Simulation summary

Calculations on Ag6InAuS4 in R-3 with HSE06@PBE yield a computed Eg of 1.19 eV.

Calculations on orthorhombic Co₃NiSi₈ in #47 (+4.5% strain along the [100] axis, no transverse cell relaxation) with PET-OMat-S (machine-learned potential) yield an E_strained − E_unstrained of 17.48 meV/atom and a uniaxial stress (tension positive) of 9.820 GPa.

With PBE0, we obtain for rhombohedral Ag₃AsSe₃ in #161 (under biaxial strain of +0.75% in the (0001) plane) (remark: doubtful: the k-points may have missed a band edge, or a crossing of bands) a computed Eg of 1.99 eV.

With DFT (PBEsol), we obtain for B1 tantalum(IV) carbide an elastic stiffness coefficient c44 of 183.8 GPa, a ν (Hill average) of 0.226, a vL (polycrystal) of 6.688 km s⁻¹, a transverse wave speed cT in a polycrystalline solid of 3.979 km s⁻¹ and a Debye temperature from elastic wave velocities of 590.6 K. As measured, it has a C44 of 190 GPa (B1, single crystal, neutron data), a Poisson's ratio of 0.24 (face centered cubic) and a Debye temperature of 616 K (NaCl type, calorimetric).

With PBEsol0, we obtain for rhombohedral PbSnPBi in #160 a computed minimum direct band gap of 1.011 eV.

Calculations on fcc iridium (under 5 GPa pressure) with PET-OMAD-S (machine-learned potential) yield a mean atomic volume of 13.9 Å³/atom. In experiments on Ir (Fm-3m) at ambient pressure, the volume is 14.15 Å³/atom (diffraction).

With DFT (PBE), we obtain for tetragonal La₂PtO₄ in #139 (remark: doubtful) a DOS near EF (about ±0.2 eV) of 0.252 states/eV per atom.

With DFT (PBEsol), we obtain for Hf2Au3Ga3 in Amm2 an E_f of -0.42 eV/atom.